B6Sb5P (P31m) by r²SCAN+D3(BJ) -> atomic volume 16.6 Å3/atom
hafnium zirconium nitride (Hf2ZrN) (Cmmm) by HSE -> density of electronic states g(E) within roughly 0.2 eV on either side of the Fermi level 0.312 states/eV per atom, Fermi-surface average of v_F 5.145 10⁵ m/s
AgLiIn2Se4 (I-4) by HSE -> atomic volume 27.3 Å3/atom
magnesium lead tin sulfide (MgPb3Sn2S6) (C2/m), at 4 GPa by PBE0 (remark: doubtful: differences from other cells or methods may come from unequal k-meshes, smearings or other settings) -> calculated band-gap energy 0.85 eV
Ag (silver), -0.8% uniaxial strain along [111] by SCAN -> density of electronic states g(E) within roughly 0.2 eV on either side of the Fermi level 0.254 states/eV per atom, Fermi-surface average of v_F 14.78 10⁵ m/s, Drude plasma energy ħω_p averaged over directions 9.367 eV, ab-plane unscreened plasma frequency 9.351 eV, Drude plasma energy ħω_p along the c axis 9.401 eV, direction-averaged ρλ 8.453 10⁻¹⁶ Ω m² [experiment: unstrained Ag (Fm-3m): plasma energy = 9.2 eV (optical constants), plasma energy = 9.12 eV (Drude model), plasma energy = 9.01 eV (from infrared optical properties)]
BeZn3S4 (P-43m) by HISS -> calculated lowest direct bandgap 4.593 eV
VSe (P-6m2) by HSE -> atomic volume 14.8 Å3/atom [experiment: VSe (P63/mmc): volume = 16.59 Å³/atom (diffraction)]
AgInSe2 (silver indium selenide) (P3m1) by PET-OMat-S (machine-learned potential) (remark: without LO-TO splitting) -> ω_max(Γ) 204 cm^-1 [experiment: AgInSe2 (I-42d): highest zone-centre phonon = 219 cm⁻¹ (single crystal, polarised far-infrared reflectivity at room temperature)]
barium nickel germanide (BaNi2Ge2) (Fmmm) by GGA-PBEsol -> cell parameter a 5.878 Å, unit-cell parameter b 5.869 Å, length of lattice vector c 11.27 Å, calculated density 6.836 g/cm^3, mean nearest-neighbor separation 2.549 Å, average bond length from Ni to its 4 closest atoms 2.331 Å
magnesium mercury telluride (MgHg6Te7) (R3m), +1.6% uniaxial strain along [0001] by r²SCAN -> atomic volume 35.5 Å3/atom
barium aluminum oxide (Ba3Al4O9) (R-3m) by r²SCAN -> atomic volume 11.8 Å3/atom
CuAl2-type Ta2Ni, +1.5% biaxial strain in the (001) plane by r²SCAN -> cell parameter a 6.281 Å, length of lattice vector c 4.793 Å, calculated density 14.77 g/cm^3, mean nearest-neighbor separation 2.565 Å, shortest center-to-vertex distance in the Ni coordination polyhedron 2.397 Å, longest center-to-vertex distance in the Ni coordination polyhedron 2.650 Å [experiment: unstrained Ta2Ni (I4/mcm): a = 6.197, c = 4.86 Å (diffraction)]
intermetallic Sc3Pd2Zn3 (P-62m) by r²SCAN+SOC -> formation enthalpy -0.61 eV atom⁻¹
intermetallic TiCu2Sn (I4/mmm) by HSE -> calculated band-gap energy 0.00 eV
intermetallic ScGaAl (P-6m2) by MS1 -> calculated band-gap energy 0.00 eV
cubic perovskite strontium ferrate(IV) (Pm-3m), +1.5% uniaxial strain along [001] by r²SCAN+rVV10 -> density of electronic states g(E) within roughly 0.2 eV on either side of the Fermi level 0.165 states/eV per atom, spin polarisation of the electronic states near the Fermi level 14.83 %, maximum spin magnetic moment on a single atom 3.363 μ_B, elastic strain energy 1.410 meV/atom, stress along the uniaxial loading direction (positive for tension) 2.917 GPa [experiment: unstrained SrFeO3 (cubic perovskite, Pm-3m): ordered moment = 2.96 μB (single crystal, for Fe, 2 K, single-crystal neutron diffraction)]
intermetallic TaIrRhNi (Pmmm), on the lattice of HfIrRhNi by HSEsol -> calculated band-gap energy 0.00 eV
intermetallic CaMg2Ag2 (I4/mmm) by vdW-DF2 -> atomic volume 24.6 Å3/atom
manganese magnesium selenide (MnMg3Se4) (P-42m) by MACE-MPA-0 (machine-learned potential) -> bulk elastic modulus 47 GPa
RbMg3ZnPAs2 (Pmm2) by r²SCAN (remark: without LO-TO splitting) -> ω_max(Γ) 332 cm^-1
BaMg2Si2 (I4/mmm) by SevenNet-l3i5 (machine-learned potential) -> atomic volume 24.1 Å3/atom [experiment: volume = 23.98 Å³/atom (diffraction)]
Hg4SSe2Te (P-4m2) by PET-MAD-S 1.6 (machine-learned potential) -> bulk elastic modulus 45 GPa
SrCaPt2Ga2 (P-3m1) by MACE-MPA-0 (machine-learned potential) -> minimum optical phonon frequency ω_min at the Γ point (imaginary modes negative) 52.61 cm^-1
magnesium scandium zirconium nitride (MgScZr2N) (P4/mmm) by HSE -> calculated band-gap energy 0.00 eV
intermetallic RuPt3 (Pmmm) by GGA-PBEsol (remark: without LO-TO splitting) -> ω_max(Γ) 207 cm^-1
intermetallic Mg4AuCu (I422) by GGA-PBEsol -> density of electronic states g(E) within roughly 0.2 eV on either side of the Fermi level 0.362 states/eV per atom
lithium silver titanium selenide (Li2Ag2TiSe4) (C222) by r²SCAN -> effective mass of electrons 1.46 m0
Ca3SiF2 (Cmcm) by PBE0 -> minimum optical phonon frequency ω_min at the Γ point (imaginary modes negative) 66.54 cm^-1
Zr6FeIn2 (P-62m) by r²SCAN (remark: without LO-TO splitting) -> ω_max(Γ) 204 cm^-1
yttrium tantalum antimonide (YTaSb) (P4/nmm) by HSE -> calculated band-gap energy 0.00 eV
Cd2Zn3S3Se2 (Imm2), +3% biaxial strain in the (010) plane, other dimensions held by HSE -> calculated band-gap energy 2.01 eV
intermetallic RhIn2 (P4/mmm) by PET-OMat-S (machine-learned potential) -> atomic volume 21.8 Å3/atom